| crystal | symmetry | case | functional | remark | result | lab value |
|---|---|---|---|---|---|---|
| Au | Fm-3m | - | r2SCAN+rVV10 | - | electronic density of states near the Fermi level (within about 0.4 eV) 0.286 states/eV per atom; Hill shear modulus 21.91 GPa; VRH Young's modulus 62.99 GPa; C11 184.8 GPa; C12 159.6 GPa; C44 31.72 GPa | shear modulus = 27 GPa, Young's modulus = 79 GPa, C11 = 186 GPa (fcc, single crystal, 298 K), C12 = 157 GPa (fcc, single crystal, 298 K), C44 = 42.1 GPa (cubic, single crystal) |
| Hf2ZrC3 | P-3m1 | neutral C interstitial, 24-atom cell | r2SCAN | - | electronic density of states near the Fermi level (within about 0.4 eV) 0.149 states/eV per atom | - |
| RhCuAl4 | I422 | Zn substituting for Al, 1 in 16 | PBE | - | electronic density of states near the Fermi level (within about 0.4 eV) 0.418 states/eV per atom | - |
| TaMoSSe3 | P3m1 | neutral Se-on-S antisite, 24-atom cell | PBEsol | - | electronic density of states near the Fermi level (within about 0.4 eV) 0.359 states/eV per atom | - |
| MgCu2-type ScNi2 | - | tantalum replacing scandium (TaSc), 1 in every 8 substituted | optB88-vdW | - | electronic density of states near the Fermi level (within about 0.4 eV) 0.858 states/eV per atom | - |
| cubic LuCu5 | - | neutral copper-site vacancy (VCu) (6-fold site), periodic cell with 24 atoms | r2SCAN+SOC | - | electronic density of states near the Fermi level (within about 0.4 eV) 0.456 states/eV per atom | - |
| CSi3 | #160 | - | r2SCAN+D3(BJ) | doubtful | electronic density of states near the Fermi level (within about 0.4 eV) 0.167 states/eV per atom | - |
| fcc Ag | - | neutral nitrogen at an interstitial site (N(i)), periodic cell with 27 atoms | PBE+D4 | doubtful: the k-mesh, or the interpolation on it, may be too coarse | electronic density of states near the Fermi level (within about 0.4 eV) 0.326 states/eV per atom | - |
| Si2GeC | P1 | neutral C-on-Si antisite (site 4 of 6), 36-atom cell | PBE+D3(BJ) | - | electronic density of states near the Fermi level (within about 0.4 eV) 0.069 states/eV per atom | - |
| CoPt2NiAl4 | #38 | neutral cobalt-site vacancy (VCo), +1.5% biaxial strain in the (001) plane of the ordered structure, 32-atom supercell | PBEsol | - | electronic density of states near the Fermi level (within about 0.4 eV) 0.451 states/eV per atom; electron spin polarization in an energy window around E_F -1.53 %; net spin magnetic moment per cell 0.698 μ_B; largest single-site spin moment (m_max) 0.382 μ_B | - |
| HfTi2N3 | #71 | neutral nitrogen-site vacancy (VN) (site 1 of 2), periodic cell with 30 atoms | PBE | - | electronic density of states near the Fermi level (within about 0.4 eV) 0.426 states/eV per atom | - |
| 1T-TiS2 | #164 | neutral titanium interstitial (Ti(i)), biaxial ε_∥ = +1.5% on (0001), 27 atoms/cell | GFN1-xTB (tight binding) | - | electronic density of states near the Fermi level (within about 0.4 eV) 0.901 states/eV per atom | - |
| VNbAs2Cl2 | P2/m | Ru substituting for Nb, 1 in 4 | r2SCAN | - | electronic density of states near the Fermi level (within about 0.4 eV) 0.402 states/eV per atom; net spin magnetic moment per cell 0.000 μ_B; largest single-site spin moment (m_max) 1.600 μ_B | - |
| Ag3Zn3Ge2 | #25 | - | r2SCAN | doubtful | electronic density of states near the Fermi level (within about 0.4 eV) 0.272 states/eV per atom | - |
| HfNbS4 | P-3m1 | N substituting for S (next to 3 Hf), 6.25% N | r2SCAN+D3(BJ) | - | electronic density of states near the Fermi level (within about 0.4 eV) 0.375 states/eV per atom | - |
| NbW2MoS8 | #156 | neutral niobium-on-tungsten antisite (NbW) (site 2 of 2), periodic cell with 36 atoms | GFN1-xTB (tight binding) | - | electronic density of states near the Fermi level (within about 0.4 eV) 0.376 states/eV per atom | - |
| CdSnS3 | R32 | Bi substituting for Sn, 1 in 6 | PBE | doubtful | electronic density of states near the Fermi level (within about 0.4 eV) 0.171 states/eV per atom | - |
| W3MoTe8 | #6 | - | optB86b-vdW | - | electronic density of states near the Fermi level (within about 0.4 eV) 0.317 states/eV per atom | - |
| Fe6PtGe | #123 | - | PBE | - | electronic density of states near the Fermi level (within about 0.4 eV) 0.861 states/eV per atom; electron spin polarization in an energy window around E_F -35.35 %; largest single-site spin moment (m_max) 2.680 μ_B | - |
| TaPt3S2Se6 | #6 | neutral sulfur-site vacancy (VS) (next to 3 Pt), periodic cell with 36 atoms | PBE+D3(BJ) | - | electronic density of states near the Fermi level (within about 0.4 eV) 0.327 states/eV per atom | - |
| Li2RhPtGa4 | R-3m | under +2% of biaxial strain in the (0001) plane ({111} on the underlying cubic axes) | RPBE | - | electronic density of states near the Fermi level (within about 0.4 eV) 0.328 states/eV per atom | - |
| YNb6Sn6 | #191 | - | SCAN | - | electronic density of states near the Fermi level (within about 0.4 eV) 0.373 states/eV per atom | - |
| AgHgLi6 | P4/mmm | - | PW91 | - | electronic density of states near the Fermi level (within about 0.4 eV) 0.404 states/eV per atom | - |
| CsCl-type MgAu | - | - | MS2 | - | electronic density of states near the Fermi level (within about 0.4 eV) 0.278 states/eV per atom | - |